| Crystal | Symmetry | Case | Functional | Calculated band gap [eV] | measured |
|---|---|---|---|---|---|
| CoN | F-43m | - | rSCAN | 0.00 | - |
| β-GaSe | - | at p = 1 GPa | GW (G0W0 from HSE06) | 2.17 | GaSe (P63/mmc) at ambient pressure: band gap = 1.98 eV (295 K, optical absorption) |